Calculated properties

## Sc₆Fe₂In (Immm, orthorhombic)
DFT-r2SCAN results
V/N: 21.0 Å³ per atom

## epsilon-FeSi-type nickel monosilicide
DFT-r2SCAN results
V/N: 11.1 Å³ per atom
measured: NiSi (Pnma): volume = 12.15 Å³/atom (diffraction)

## Sc₂NiPt (P4/mmm, tetragonal)
DFT-r2SCAN results
V/N: 16.8 Å³ per atom

## RbNpCl₅ (C2/c, monoclinic)
r²SCAN+U results
V/N: 35.8 Å³ per atom

## MnInCr2O6 (P1)
r²SCAN+U results
V/N: 10.5 Å³ per atom

## VCrB₃ (Cmcm, orthorhombic)
DFT-r2SCAN results
V/N: 8.0 Å³ per atom

## ordered PbTe₀.₈Se₀.₂ (I4/mmm, tetragonal)
r²SCAN+rVV10 results
V/N: 33.2 Å³ per atom

## Yb3Zn11 (Immm)
DFT-r2SCAN results
V/N: 17.4 Å³ per atom

## PbCuIrO₅ (C2/m, monoclinic)
r²SCAN+U results
V/N: 11.9 Å³ per atom

## Dy3CoAlS7 (P63)
DFT-r2SCAN results
V/N: 20.3 Å³ per atom

## Na₅AcBr₈ (I-4, tetragonal)
r²SCAN+rVV10 results
V/N: 27.7 Å³ per atom

## BaGa₂ZrCl₈ (P2/m, monoclinic)
r²SCAN+rVV10 results
V/N: 29.1 Å³ per atom

## Ba₂GeAsN (P2₁/m, monoclinic)
r²SCAN+rVV10 results
V/N: 26.4 Å³ per atom

## Nb₃SI₃Cl₄ (P3m1, trigonal)
r²SCAN+rVV10 results
V/N: 26.2 Å³ per atom

## Ca2Pd (Pnma)
DFT-r2SCAN results
V/N: 27.1 Å³ per atom

## CdPdNpO₆ (P-31c, trigonal)
DFT-r2SCAN results
V/N: 13.2 Å³ per atom

## YPdCu₄ (P-6m2, hexagonal)
DFT-r2SCAN results
V/N: 15.2 Å³ per atom

## Ba₆PtTi₅O₁₈ (P3m1, trigonal)
DFT-r2SCAN results
V/N: 13.4 Å³ per atom

## Na₃Tl₃HgBr₈ (R-3m, rhombohedral)
r²SCAN+rVV10 results
V/N: 31.8 Å³ per atom

## Nb₂Ni₇ (C2/m, monoclinic)
DFT-r2SCAN results
V/N: 11.9 Å³ per atom

## CsH₂PO₄ (CDP) (P2₁/c, monoclinic)
DFT-r2SCAN results
V/N: 14.7 Å³ per atom
measured: CsH2PO4 (P21/m): volume = 14.67 Å³/atom (diffraction)

## Hf₃PN₆ (Cmc2₁, orthorhombic)
DFT-r2SCAN results
V/N: 11.3 Å³ per atom

## Sr6Sb2O11 (P1)
DFT-r2SCAN results
V/N: 15.5 Å³ per atom

## Ca₃AlN₃ (P6₃/m, hexagonal)
DFT-r2SCAN results
V/N: 16.0 Å³ per atom